First-principles data

Calculations on rhombohedral nickel trifluoride (space group R-3c) with GGA-PBE yield a magnetic moment of 0.25 μ_B/atom. Calculations on LaCr2Si2C (space group P4/mmm) with r2SCAN meta-GGA yield a volume of 15.0 A^3/atom. Calculations on Ra5Ni5F29 (space group P1) with r2SCAN+U (remark: the magnetic order is undecided) yield a site magnetic moment (max.) of 0.86 Bohr magnetons, a spontaneous magnetization of 0.02 T and a FM stabilisation energy against the most favourable competing order of 0.0 meV per magnetic atom. With r2SCAN meta-GGA, we obtain for LiBeH3 (space group R-3) a calculated band gap of 4.98 eV. Calculations on C1b MnCoSb with r2SCAN meta-GGA yield a site magnetic moment (max.) of 3.68 Bohr magnetons, a spontaneous magnetization of 0.73 T and an absolute spin polarisation at the Fermi level of 68 %. In the lab, MnCoSb (F-43m) shows a saturation moment per atom of 1.4 μB (C1b). Calculations on Tl3TaS4 (space group I-43m) with r2SCAN with spin-orbit coupling yield a CBM spin splitting (r2SCAN) of 0.000 meV, a CBM Rashba splitting parameter calculated with r²SCAN of 0.00 eV Å and a valley splitting energy at the top of the valence band with the r2SCAN meta-GGA of 0.000 meV. With PET-MAD corrected by r2SCAN, we obtain for LiGaSi2O6 (space group Ibam) (temperature: 1200) an average linear CTE (300–1200 K, MD with a DFT-corrected MLIP) of 2.6 ppm/°C, an α_max − α_min among the a, b and c axes (300 K to 1200 K, MD, DFT-corrected potential) of 5.5 ppm/°C and a magnitude of the mean CLTE, 300 K to 1200 K of 2.6 ppm/°C. Calculations on wolframite-type gallium tantalate (space group P2/c) with a fit to the RPA's screening (on r2SCAN's bands) yield a range-separation parameter of the model dielectric function of 1.48 Å⁻¹. Calculations on LiSbO3 (lithium antimonate) (space group Pnna) with HSE06 hybrid DFT yield a magnetic moment of 0.00 μ_B/atom. With r2SCAN meta-GGA, we obtain for gamma-molybdenum monocarbide (space group P-6m2) a volume of 10.3 A^3/atom. Calculations on ordered W0.5Mo0.5O3 (space group Pc) (no spin) with r2SCAN meta-GGA yield a volume of 13.4 A^3/atom. With the RPA on formation and cohesion (on PBEsol's orbitals), we obtain for Ni2TiSn (space group Fm-3m) (remark: from hcp Ti and white Sn) a RPA energy of formation ΔEf of -0.48 eV atom⁻¹. As measured, it has a formation enthalpy of -187 kJ/mol (298 K, direct reaction calorimetry). Calculations on NaCrGe2O6 (space group C2/c) with r2SCAN meta-GGA yield a rigidity modulus of 56 GPa and a Young's modulus of 141 GPa. Calculations on Rb2Pb2S3 (space group C2/c) with r2SCAN+rVV10 yield a magnetic moment of 0.00 μ_B/atom. Calculations on TiNiAs (space group Pnma) with r2SCAN+rVV10 yield a volume of 13.5 A^3/atom. Calculations on NaBiO2 (space group C2/c) with GGA-PBE yield a calculated lowest direct bandgap of 1.22 eV. Calculations on ordered In0.5Al1.5O3 (space group R32) with r2SCAN meta-GGA yield a magnetic moment of 0.00 μ_B/atom. With r2SCAN meta-GGA, we obtain for Lu2B3C5 (space group Amm2) a crystal density of 7.71 g/cc, an E_compound − E_competing phases of 199 meV/atom, a cohesive energy of 6.78 eV atom⁻¹ and a DOS(EF) of 0.17 per eV per atom. Calculations on LiAuI4 (space group P21/c) with rev-vdW-DF2 yield a magnetic moment of 0.00 μ_B/atom. Calculations on Ca3InSnI5 (space group P3m1) with optB86b-vdW yield a volume of 39.1 A^3/atom. Calculations on EuMo2Al4 (space group I4/mmm) with r2SCAN meta-GGA yield a volume of 17.6 A^3/atom. Calculations on Ca2Co3Zn14 (space group R-3m) with r2SCAN meta-GGA yield a crystal density of 6.79 g/cc, an E_compound − E_competing phases of 17 meV/atom, a cohesive energy of 2.23 eV atom⁻¹ and a DOS(EF) of 0.43 per eV per atom. Calculations on Li2GaAlO4 (space group C2/m) with r2SCAN meta-GGA yield a formation enthalpy of -2.56 eV atom⁻¹. With r2SCAN meta-GGA, we obtain for Mo3B (space group Cmcm) a calculated band gap of 0.00 eV.